| crystal | symmetry | system | functional | remark | result | experiment |
|---|---|---|---|---|---|---|
| silver sulfide (Ag2S) | Cmcm, No. 63 | under biaxial strain of -1% in the (001) plane | PBEsol | - | d_max from Ag to its first coordination shell 2.610 Å; lattice strain perpendicular to the (001) planes 1.891 % | - |
| LaKO2 | P63/mmc, No. 194 | at p = 1.5 GPa | HSE06@PBE | - | calculated E_gap 2.58 eV | - |
| RuIr2Co3 | P3m1, No. 156 | - | MACE-MPA-0 (machine-learned potential) | without LO-TO splitting | top zone-centre optical mode 251 cm^-1 | - |
| RuWCN | Pmm2, No. 25 | - | PW91 | - | electronic DOS in a window of about ±0.2 eV centered on the Fermi energy 0.749 states/eV per atom; average vF 3.075 10⁵ m/s | - |
| VSn2Se6 | P-3m1, No. 164 | - | rev-vdW-DF2 | - | cell parameter a 3.755 Å; length of lattice vector c 17.79 Å; volumetric mass density 5.827 g/cm^3; average nearest-neighbor distance 2.668 Å | - |
| cubic BaZrO3 | Pm-3m | at 5 GPa | HSE06 | - | calculated E_gap 4.81 eV | BaZrO3 (Pm-3m) at ambient pressure: band gap = 4.97 eV (powder, 295 K, diffuse reflectance) |
| AlMoN2 | P-3m1, No. 164 | - | r²SCAN | doubtful | formation energy per atom -0.88 eV/atom | - |
| Mg2HfSnO6 | I4/m, No. 87 | - | PBE | doubtful | orientationally averaged effective hole mass (harmonic average) 1.443 m_0 | - |